Computed values

Tl3VSe4 in I-43m, Cl substituting for Se, 1 in 16
functional: DFT-r2SCAN
a-axis lattice constant: 7.832 Å
average distance from the dopant atom to the nearest neighboring atom: 2.262 Å
volumetric strain based on volume per atom: 0.284 %

tetragonal CdHgZn2Te4 in P-4m2, tetragonal, Se-for-Te substitution (SeTe) (next to 2 Hg and 2 Zn), doped with 12.5% selenium
functional: DFT-HSE06
a-axis lattice constant: 4.445 Å
cell length c: 12.66 Å
average distance from the impurity site to the 4 nearest atoms: 2.614 Å
volumetric strain based on volume per atom: -2.447 %

triclinic Pt4S3Se3Te2 in P1, triclinic, Ga-for-Pt substitution (GaPt) (next to 5 S and 1 Se), substituted fraction x = 1/8
functional: r2SCAN+D3(BJ)
a-axis lattice constant: 3.743 Å
cell length b: 6.468 Å
cell length c: 10.93 Å
average distance from the impurity site to the 6 nearest atoms: 2.533 Å
volumetric strain based on volume per atom: -0.654 %

stannite-type Cu2HgSiTe4, Mo-for-Cu substitution (MoCu), substituted fraction x = 1/8
functional: DFT-r2SCAN
a-axis lattice constant: 6.207 Å
cell length c: 11.83 Å
average distance from the impurity site to the 4 nearest atoms: 2.618 Å
volumetric strain based on volume per atom: 1.694 %

monoclinic Be2Sn2P3As in C2, monoclinic, Ga-for-Sn substitution (GaSn), substituted fraction x = 1/8
functional: DFT-r2SCAN
a-axis lattice constant: 12.20 Å
cell length b: 5.431 Å
cell length c: 5.418 Å
average distance from the impurity site to the 4 nearest atoms: 2.405 Å
volumetric strain based on volume per atom: -1.658 %

tetragonal CaCu4Zn4 in I4/m, tetragonal
functional: DFT-r2SCAN
a-axis lattice constant: 8.264 Å
cell length c: 4.281 Å
density ρ: 6.312 g/cm³
mean nearest-neighbour distance: 2.483 Å
minimum nearest-neighbour distance: 2.344 Å

SnSi3CGe3 in Pmm2, B substituting for C, 1 in 4
functional: DFT-r2SCAN
a-axis lattice constant: 3.721 Å
cell length b: 7.724 Å
cell length c: 5.436 Å
average distance from the impurity site to the 4 nearest atoms: 2.105 Å
volumetric strain based on volume per atom: 0.756 %

orthorhombic RuCoCu2Al5 in Imm2, orthorhombic
functional: DFT-PBEsol
a-axis lattice constant: 4.011 Å
cell length b: 12.32 Å
cell length c: 5.632 Å
density ρ: 5.037 g/cm³
mean nearest-neighbour distance: 2.436 Å
minimum nearest-neighbour distance: 2.360 Å

triclinic Cd4MgSTe4 in P1, triclinic
functional: DFT-HSE06
a-axis lattice constant: 4.533 Å
cell length b: 7.836 Å
cell length c: 10.08 Å
density ρ: 5.166 g/cm³
mean nearest-neighbour distance: 2.701 Å
mean S–neighbor distance (4 nearest neighbors): 2.574 Å

Y2PdGe in Amm2
functional: DFT-r2SCAN
a-axis lattice constant: 4.290 Å
cell length b: 3.924 Å
cell length c: 10.86 Å
density ρ: 6.481 g/cm³
mean nearest-neighbour distance: 2.874 Å
minimum nearest-neighbour distance: 2.775 Å

triclinic Hg7Se2Te5 in P1, triclinic, Sb-for-Te substitution (SbTe) (site 2 of 5), substituted fraction x = 1/10
functional: DFT-r2SCAN
a-axis lattice constant: 4.525 Å
cell length b: 7.901 Å
cell length c: 13.80 Å
average distance from the impurity site to the 4 nearest atoms: 2.736 Å
volumetric strain based on volume per atom: -0.457 %

trigonal Hf3TaAl2C2 in P3m1, trigonal, Sc-for-Hf substitution (ScHf) (site 2 of 3), substituted fraction x = 1/12
functional: DFT-r2SCAN
a-axis lattice constant: 3.208 Å
cell length c: 14.28 Å
average distance from the impurity site to the 3 nearest atoms: 2.272 Å
volumetric strain based on volume per atom: 0.296 %

Ta4GaTe4Se4 in F-43m, Ge substituting for Ga, 1 in 4
functional: DFT-r2SCAN
a-axis lattice constant: 10.96 Å
average distance from the impurity site to the 4 nearest atoms: 2.600 Å
volumetric strain based on volume per atom: 0.098 %

trigonal Pd2TeSe6 in P-31m, trigonal, Ni-for-Pd substitution (NiPd), substituted fraction x = 1/6
functional: DFT-r2SCAN
a-axis lattice constant: 6.597 Å
cell length c: 5.200 Å
average distance from the impurity site to the 6 nearest atoms: 2.468 Å
volumetric strain based on volume per atom: -0.774 %

orthorhombic InAl3As2Sb2 in Cmm2, orthorhombic, Cd-for-Al substitution (CdAl) (site 1 of 2), substituted fraction x = 1/12
functional: DFT-r2SCAN
a-axis lattice constant: 8.534 Å
cell length b: 8.551 Å
cell length c: 6.055 Å
average distance from the impurity site to the 4 nearest atoms: 2.712 Å
volumetric strain based on volume per atom: 1.015 %

monoclinic La3SbO3 in C2/m, monoclinic, Ge-for-Sb substitution (GeSb), doped with 16.7% germanium
functional: DFT-r2SCAN
a-axis lattice constant: 13.98 Å
cell length b: 4.064 Å
cell length c: 12.45 Å
average distance from the impurity site to the 21 nearest atoms: 3.794 Å
volumetric strain based on volume per atom: -0.324 %

orthorhombic VRu3 in Cmcm, orthorhombic
functional: DFT-PBEsol
a-axis lattice constant: 5.394 Å
cell length b: 9.319 Å
cell length c: 4.213 Å
density ρ: 11.11 g/cm³
mean nearest-neighbour distance: 2.603 Å
mean V–neighbor distance (12 nearest neighbors): 2.649 Å

orthorhombic Zn3Sn2O7 in Cmc21, orthorhombic, Cd-for-Zn substitution (CdZn) (site 2 of 2), substituted fraction x = 1/12
functional: DFT-HSE06
a-axis lattice constant: 18.82 Å
cell length b: 5.339 Å
cell length c: 5.347 Å
average distance from the impurity site to the 4 nearest atoms: 2.190 Å
volumetric strain based on volume per atom: 0.964 %

tetragonal ScPt2Si2 in P4/nmm, tetragonal, Sb-for-Si substitution (SbSi) (4-fold site), substituted fraction x = 1/16
functional: DFT-r2SCAN
a-axis lattice constant: 3.911 Å
cell length c: 10.72 Å
average distance from the impurity site to the 4 nearest atoms: 2.594 Å
volumetric strain based on volume per atom: 1.434 %

tetragonal Mg2CdHgSe4 in I-42m, tetragonal, As-for-Se substitution (AsSe), substituted fraction x = 1/16
functional: DFT-r2SCAN
a-axis lattice constant: 6.030 Å
cell length c: 12.19 Å
average distance from the impurity site to the 4 nearest atoms: 2.592 Å
volumetric strain based on volume per atom: 0.019 %

cubic Ba2CaRuO6 in Fm-3m, cubic
functional: DFT-r2SCAN
remark: not the ground state
a-axis lattice constant: 8.343 Å

In6NP3As2 in Pm, Pb substituting for In (site 2 of 6), 1 in 12
functional: DFT-r2SCAN
a-axis lattice constant: 7.174 Å
cell length b: 4.141 Å
cell length c: 10.09 Å
average distance from the impurity site to the 4 nearest atoms: 2.668 Å
volumetric strain based on volume per atom: 1.522 %

NbS2, sheet
functional: DFT-PBEsol
a-axis lattice constant: 3.324 Å
geometric thickness (center to center of the outermost atoms): 3.081 Å

cubic NbFe4Rh in F-43m, cubic, Mn-for-Nb substitution (MnNb), substituted fraction x = 1/4
functional: DFT-PBEsol
remark: doubtful
a-axis lattice constant: 6.599 Å
average distance from the impurity site to the 16 nearest atoms: 2.739 Å
volumetric strain based on volume per atom: -1.106 %

Mg3Sn2ZnO6 in Pm
functional: rVV10
a-axis lattice constant: 3.769 Å
cell length b: 4.204 Å
cell length c: 10.08 Å

WAl4 in Cm, Ta substituting for W (10-fold site), 1 in 6
functional: DFT-r2SCAN
a-axis lattice constant: 5.254 Å
cell length b: 17.75 Å
cell length c: 5.209 Å
average distance from the impurity site to the 10 nearest atoms: 2.726 Å
volumetric strain based on volume per atom: 0.657 %

tetragonal ordered GaAs0.6Sb0.4 in I-4m2, tetragonal
functional: DFT-HSE06
a-axis lattice constant: 4.153 Å
cell length c: 29.29 Å
density ρ: 5.370 g/cm³
mean nearest-neighbour distance: 2.519 Å
minimum nearest-neighbour distance: 2.494 Å

rhombohedral As2Te3
functional: r2SCAN+D3(BJ)
a-axis lattice constant: 4.046 Å
cell length c: 29.76 Å
lab value: a = 4.047, c = 29.492 Å (300 K, powder diffraction)

Ti2NbRu6Al3 in P-3m1
functional: DFT-r2SCAN
a-axis lattice constant: 4.304 Å
cell length c: 10.54 Å
density ρ: 8.601 g/cm³
mean nearest-neighbour distance: 2.614 Å
minimum nearest-neighbour distance: 2.598 Å

cubic LiBa2PtO6 in Fm-3m, cubic
functional: DFT-r2SCAN
a-axis lattice constant: 8.090 Å

orthorhombic W3Rh5 in Amm2, orthorhombic, Nb-for-W substitution (NbW) (site 1 of 3), substituted fraction x = 1/12
functional: DFT-r2SCAN
a-axis lattice constant: 4.395 Å
cell length b: 5.480 Å
cell length c: 9.567 Å
average distance from the impurity site to the 12 nearest atoms: 2.749 Å
volumetric strain based on volume per atom: 0.383 %

orthorhombic Sr5Ag2Zn in Fmmm, orthorhombic, K-for-Sr substitution (KSr) (9-fold site), substituted fraction x = 1/20
functional: DFT-r2SCAN
a-axis lattice constant: 12.02 Å
cell length b: 12.05 Å
cell length c: 15.97 Å
average distance from the impurity site to the 9 nearest atoms: 3.746 Å
volumetric strain based on volume per atom: 0.483 %